formula	space group	case	functional	mean atomic volume [Å³ per atom]	experiment
trigonal Ga₂SeS	P3m1, trigonal	-	PET-OMat-S+D3(BJ) (machine-learned potential)	22.9	-
gamma-copper(I) bromide	-	+3% biaxial strain in the (001) plane	r2SCAN	23.1	unstrained CuBr (F-43m): volume = 23.03 Å³/atom (diffraction)
Sr2RuGeO6	I4/m	-	PBE	12.0	-
orthorhombic Al₂B₂N₃P	Pmm2, orthorhombic	at 1 GPa	rev-vdW-DF2	12.2	-